compound & space group & case & functional & remark & result & experiment \\
\hline
HfZr4N5 & I4/mmm & -1.2% biaxial strain in the (001) plane & EV93 & - & D(E) averaged from about 0.2 eV below to about 0.2 eV above EF 0.319 states/eV per atom & - \\
Ta2MoWCo8 & P-4m2 & - & vdW-DF3-opt1 & - & volume per atom 12 Å³/atom & - \\
Fe5Ge2 & Ibam & -2% biaxial strain in the (001) plane & HSE & - & calculated band gap Eg 0.0 eV & - \\
YInCl6 & C2/c & - & rev-vdW-DF2 & doubtful & hole conductivity effective mass (directional harmonic mean) 1.993 m_0 & - \\
Sc3Ga2Al2N7 & R3m & +1.2% uniaxial strain along [11-20] & r2SCAN+D3(BJ)-ATM & - & volume per atom 10 Å³/atom & - \\
GeGa4Se7 & P-3m1 & - & r2SCAN+rVV10 & - & D(E) averaged from about 0.4 eV below to about 0.4 eV above EF 0.172 states/eV per atom & - \\
NiPd2Fe & P4/mmm & - & EAM (force field) & - & bulk modulus K 168 GPa & - \\
Ag2SnSe2Te & Cmc21 & at 0.5 GPa & PBE0-1/3 & - & calculated band gap Eg 2.1 eV & - \\
CaGa & Pnma & - & r²SCAN & - & D(E) averaged from about 0.2 eV below to about 0.2 eV above EF 0.570 states/eV per atom; Hill-averaged shear modulus GH 28.05 GPa; isotropic Young's modulus in the Voigt–Reuss–Hill (VRH) scheme 68.62 GPa; VRH Poisson's ratio 0.223; longitudinal sound velocity vl (polycrystalline) 4.764 km s⁻¹; transverse sound velocity vt of the polycrystalline aggregate 2.844 km s⁻¹ & - \\
Cu3AlGa2Te6 & Cm & Cm order with 53% unlike pairs & GGA-PBEsol & doubtful: the gap is so narrow that the bands may be crossed or inverted & calculated band gap Eg 0.1 eV & - \\
FeSi-type CoSi & - & +2% uniaxial strain along [111], other dimensions held & GFN1-xTB (tight binding) & - & strain energy Es 3.865 meV atom⁻¹; uniaxial tensile stress (negative in compression) 5.165 GPa & - \\
TiPdGe & Pnma & - & SevenNet-0 (machine-learned potential) & - & volume per atom 16 Å³/atom & TiPdGe (P-62m): volume 15.52 Å³/atom (293 K, diffraction) \\
Mg3Al2SiO8 & Cm & - & mBJ & - & calculated direct gap Eg,dir 5.760 eV & - \\
ScRu2GeSi & I4mm & - & GGA-PBEsol & - & volume per atom 16 Å³/atom & - \\
LiMnIrO6 & P-31m & - & r²SCAN & - & volume per atom 10 Å³/atom & - \\
Pb2Cd6S7Se & P3m1 & - & GGA-PBEsol & - & effective mass of electrons 0.29 m_0 & - \\
HfNbSe2Te2 & C2/m & +1% biaxial strain in the (100) plane, other dimensions held & rev-vdW-DF2 & - & D(E) averaged from about 0.2 eV below to about 0.2 eV above EF 0.508 states/eV per atom; strain energy Es 1.749 meV atom⁻¹; half-trace of the in-plane stress tensor (compression negative) 1.161 GPa & - \\
MnAu2Ga & Fm-3m & on the lattice of MnRh2Ga & GGA-PBEsol & - & bulk modulus K 315 GPa & - \\
NbSn3S2Se6 & P3m1 & - & rev-vdW-DF2 & - & formation energy from the elements -0.5 eV per atom & - \\
Cs2NiTeO6 & P-3m1 & at 12 GPa & DD-RSH-CAM & - & calculated direct gap Eg,dir 4.971 eV & - \\
Si2CAs4 & Aea2 & - & PET-OMat-S (machine-learned potential) & - & bulk modulus K 24 GPa & - \\
B-type Y2O3 & - & - & MS1 & - & volume per atom 14 Å³/atom & Y2O3 (Ia-3): volume 14.87 Å³/atom (diffraction) \\
Lu4NO3 & Pm-3m & - & SevenNet-l3i5 (machine-learned potential) & - & Hill-averaged shear modulus GH 77.59 GPa; isotropic Young's modulus in the Voigt–Reuss–Hill (VRH) scheme 207.4 GPa; C11 334.3 GPa; C12 150.3 GPa; C44 69.25 GPa; VRH Poisson's ratio 0.337 & - \\
Co2Al2Cu & R3m & - & r²SCAN & - & D(E) averaged from about 0.2 eV below to about 0.2 eV above EF 0.427 states/eV per atom; DOS spin polarization near EF -24.00 %; largest local spin magnetic moment μ_spin 1.585 μ_B & - \\